Calculated properties

formula  symmetry  case  functional  average volume per atom [Å^3/atom]  expt.
K<sub>2</sub>Mn<sub>3</sub>Br<sub>2</sub>Cl<sub>6</sub>  R-3m, no. 166  -  r²SCAN+U+rVV10  27.3  -
WNiBe  Pnma, no. 62  -  DFT-PBE  11.2  -
Ti<sub>3</sub>Mo<sub>2</sub>As<sub>4</sub>  Cm, no. 8  -  DFT-r2SCAN  17.8  -
SbOCl4  P1  -  r²SCAN+D3  25.6  -
TiFeOsSi  F-43m, no. 216  -  DFT-r2SCAN  12.5  -
cesium fluoborate (CsBF<sub>4</sub>)  P4/nmm, no. 129  -  DFT-HSE06  17.8  CsBF4 (Pnma): volume 18.14 Å³/atom (diffraction)
CeOBr  P6<sub>3</sub>/mmc, no. 194  -  r²SCAN+rVV10  21.4  -
strontium tetrafluoroberyllate (SrBeF<sub>4</sub>)  Fddd, no. 70  -  r²SCAN+rVV10  13.2  -
TlAgCdTe<sub>2</sub>  Pnma, no. 62  nonmagnetic calculation  r²SCAN+rVV10  31.4  -
La<sub>2</sub>Pd<sub>2</sub>O<sub>5</sub>  P4<sub>2</sub>/m, no. 84  -  DFT-PBE  14.3  volume 14.05 Å³/atom (diffraction)
magnesium chloride hydroxide (Mg(OH)Cl)  P6<sub>3</sub>mc, no. 186  -  r²SCAN+rVV10  12.6  -
dirubidium chromium tetrachloride (Rb<sub>2</sub>CrCl<sub>4</sub>)  Cmce, no. 64  -  r²SCAN+U+rVV10  28.6  Rb2CrCl4 (I4/mmm): volume 29.78 Å³/atom (diffraction)
YbZnSi  P63/mmc  -  DFT-HSE06  21.0  -
Li<sub>6</sub>Dy<sub>4</sub>S<sub>9</sub>  P3m1, no. 156  -  DFT-r2SCAN  19.9  -
α-ruthenium tetraphosphide  P2<sub>1</sub>/c, no. 14  -  DFT-r2SCAN  16.4  RuP4 (P-1): volume 15.44 Å³/atom (diffraction)
covellite CuS  P63/mmc  -  r²SCAN+rVV10  16.6  volume 16.97 Å³/atom (diffraction)